Calculated properties

With PET-OMAD-S (machine-learned potential), we obtain for Y$_3$In$_2$Ga$_3$N$_8$ in Cm a mean atomic volume of 12.2 Å3/atom.
Calculations on a (111) slab of MgZr$_3$ in Pm-3m (5.1 Å slab) with PW91 yield a calculated E$_g$ of 0.00 eV.
With DFT-PBE, we obtain for a (010) slab of ZrTa$_4$C$_5$ in Immm (4.5 Å slab) an average nearest-neighbor distance of 2.170 Å, a film thickness measured between the outermost atomic centers of 2.559 Å and a closest atom–atom distance of 2.138 Å.
Calculations on a (100) slab of C54 titanium digermanide in Fddd (7.4 Å slab) with revPBE yield an E$_{vac}$ − E$_F$ of 3.90 eV.
With LAK, we obtain for the V$_\text{In}^{0}$ defect (site 2 of 3) in InAlAs$_2$ in P1 (periodic cell with 24 atoms) (remark: doubtful: the moment doesn't fit the electron count, so bands are partly filled on this k-mesh) a cell spin magnetic moment of 0.855 μB and a highest spin magnetic moment among all atomic sites of 0.223 μB.
With WC, we obtain for a (001) surface slab of MgPt$_2$Al (with a thickness of about 10 Å, orientation given in the ordered crystal's own axes) (remark: doubtful) a N(E) within ~0.2 eV of E$_F$ of 0.402 states/eV per atom.
With PBE0+D3(BJ), we obtain for La4MgOS6 in P63mc a calculated maximum gap around the Fermi energy of 4.571 eV and a calculated HOMO-LUMO gap of 4.571 eV.
Calculations on the (110) surface of zinc-blende CuCl in F-43m (5.8 Å film) with HSEsol (remark: doubtful: the cells may differ in a second way, such as a distortion that only some of them made, so their differences needn't come from the stated change) yield an electron affinity χ of 3.69 eV.
With DFT-PBE, we obtain for a (010) slab of TiMo in Cmmm (11.7 Å slab) an average nearest-neighbor distance of 2.680 Å, a film thickness measured between the outermost atomic centers of 9.316 Å and a closest atom–atom distance of 2.676 Å.
With DFT (LDA), we obtain for a (11-20) slab of GaAlNAs in R3m (3.5 Å slab) an ionization potential of 5.56 eV.
Experiment gives C (Fd-3m) a volume of 5.67 Å³/atom (313 K, diffraction). Calculations on cubic diamond (carbon) with PW91 yield a mean atomic volume of 5.8 Å3/atom.
Calculations on a (110) surface slab of indium(III) phosphide (approximately 8 Å thick, with As on the outermost P sites) with PBE0@PBE yield an electron affinity χ of 3.21 eV.